First-principles data

HfRh₅ (Cmmm, no. 65), (001)-plane biaxial strain: -0.5%; HSE12s; calculated E_gap: 0.00 eV
SeSn₃Te₂ (P3̄m1, no. 164); PET-OMat-S (machine-learned potential); volume per atom: 31.1 Å3/atom
MoTa₂W₉ (P3̄m1, no. 164), (112̄0)-plane biaxial strain: +1.6%; PET-OMAD-S (machine-learned potential); volume per atom: 16.2 Å3/atom
C₄Cl₄S₃ (P1̄, no. 2); HLE17 (remark: doubtful); m_e*: 3.84 m_0
Cl₃NaSn (Pm, no. 6); SOGGA; one-third of the trace of the high-frequency dielectric tensor: 3.189; polarization-averaged long-wavelength refractive index: 1.786
Co₃O₁₂SrV₄ (Im3̄, no. 204); PBEsol (remark: doubtful); density of states within about 0.4 eV of the Fermi energy: 0.844 states/eV per atom; spin polarisation in the vicinity of the Fermi level: -26.20 %
Al3NAs2 (P-3m1); PBEsol; lowest ω_opt(Γ) (< 0 if imaginary): -167.5 cm⁻¹
AlCuSe₂ (R3m, no. 160); r2SCAN; ΔE relative to the I4̄2d configuration: 100.0 meV/atom
Al₂PtRh (Fm3̄m, no. 225), with the lattice vectors of RhNiAl₂; LDA; density of states within about 0.2 eV of the Fermi energy: 0.597 states/eV per atom; mean Fermi velocity ⟨v_F⟩: 5.028 10⁵ m/s
Hf₃NiSb₂Zr₃ (P6̄2m, no. 189); PBEsol; volume per atom: 20.4 Å3/atom
SrCa2MoN4 (Pmn21); r2SCAN; volume per atom: 17.5 Å3/atom
Mg3GeO (Pm-3m); MACE-MPA-0 (machine-learned potential); longitudinal sound velocity v_l (polycrystalline): 6.402 km/s; shear sound speed (polycrystalline): 3.672 km/s; Debye temperature from elastic constants: 486.3 K
Zn2CdHg2Se2Te3 (P1), Cm order with 54% unlike pairs; PBEsol (remark: doubtful: the gap is so narrow that the bands may be crossed or inverted); calculated E_gap: 0.10 eV
Co₃Mo₂ (R3̄m, no. 166); PET-OMat-S (machine-learned potential); second-order elastic constant C11: 299.4 GPa; second-order elastic constant C12: 162.2 GPa; second-order elastic constant C13: 141.0 GPa; second-order elastic constant C33: 308.7 GPa; second-order elastic constant C44: 10.02 GPa
Ga2Se2Te (I41md), -1% biaxial strain in the (100) plane; HSE06; volume per atom: 28.9 Å3/atom; vs experiment: unstrained Ga2Se2Te (I41md): volume = 28.26 Å³/atom (diffraction)
I₅In₄Na (R3̄m, no. 166); r2SCAN; directionally averaged hole effective mass (harmonic mean): 0.349 m_0; isotropic shear modulus μ (Hill approximation): 6.21 GPa; modulus of elasticity (Hill average): 16.47 GPa; second-order elastic constant C11: 22.81 GPa; second-order elastic constant C12: 9.51 GPa
Ag₃Ni₄W (I4/mmm, no. 139); PET-OMat-S (machine-learned potential); lowest ω_opt(Γ) (< 0 if imaginary): 92.43 cm⁻¹
TaSn2Pt2Se10 (P-3m1), +0.8% uniaxial strain along [1-100]; r2SCAN+D3(BJ); mean transverse normal strain: -0.260 %
CoO₆WY₂ (R3̄, no. 148); HSEsol; maximum local spin moment: 2.031 Bohr magnetons
As₂Na₄Zn (R3̄m, no. 166); SOGGA; E_f: -0.32 eV per atom
BaPb₂Te₃ (P3̄m1, no. 164); r2SCAN; directionally averaged hole effective mass (harmonic mean): 0.324 m_0; median photon energy hν for optical transitions: 3.204 eV
VPd2Ge (I4/mmm); PBEsol (remark: not the ground state); magnetic moment: 0.30 Bohr magnetons per atom
NbS₉TeW₄ (R3m, no. 160); vdW-DF-C09; density of states within about 0.4 eV of the Fermi energy: 0.173 states/eV per atom
LaO₄Rb₂Y (P2/m, no. 10); PBEsol; volume per atom: 18.0 Å3/atom